First-principles data

Q: What does r2SCAN meta-GGA give for Fe3As (P63/mmc)?
A: The V/N is 12.6 Å3/atom.

Q: What does r2SCAN+D3(BJ) give for CaClI (C2/m)?
A: The V/N is 34.4 Å3/atom.

Task: estimate the r2SCAN meta-GGA result for SrInAgSSe2 (Cmcm).
Answer: V/N 24.0 Å3/atom

Q: What does HSE06+D3 give for Al2TeS4 (C2/m)?
A: The V/N is 24.2 Å3/atom.

Q: What does HSE06 hybrid DFT give for ScB3N4 (Amm2) (Ima2 ordering)?
A: The V/N is 8.1 Å3/atom.

Q: What does rVV10 give for C4H3RuO4P (Cc)?
A: The V/N is 14.4 Å3/atom.

Task: estimate the rVV10 result for C26H16Te2 (P21/c).
Answer: V/N 10.8 Å3/atom

Q: What does r2SCAN meta-GGA give for Pd6SbTe2 (I4mm)?
A: The V/N is 19.2 Å3/atom.

Task: estimate the PET-OMat-S (machine-learned potential) result for Rb2GeClBr5 (I4mm).
Answer: V/N 34.5 Å3/atom

Task: estimate the rigid-ion Morse (force field) result for Ba3Sr5Ti8O24 (P4/mmm).
Answer: V/N 12.4 Å3/atom

Task: estimate the DFT (PBEsol) result for In4AlN4As (R3m) (uniaxially strained by +1.2% along [0001]).
Answer: V/N 16.5 Å3/atom

Task: estimate the rVV10 result for C5F2BrI2N (P21/c).
Answer: V/N 19.5 Å3/atom

Experiment gives C2H8MgN2O4S2 (P21/c) at ambient pressure a volume of 12.83 Å³/atom (diffraction).
Task: estimate the SevenNet-l3i5+D3(BJ) (machine-learned potential) result for C2H8MgN2O4S2 (P21/c) (under 4 GPa pressure).
Answer: V/N 10.0 Å3/atom

Task: estimate the r2SCAN meta-GGA result for ordered Sn0.5Ge0.5Se (R-3m).
Answer: V/N 24.6 Å3/atom

In experiments on NbIr (P4/mmm), the volume is 15.67 Å³/atom (diffraction).
Task: estimate the HSE06 hybrid DFT result for CuAu-type NbIr.
Answer: V/N 15.6 Å3/atom

Task: estimate the DFT (PBEsol) result for Hf2Rh2Zn (Immm).
Answer: V/N 17.1 Å3/atom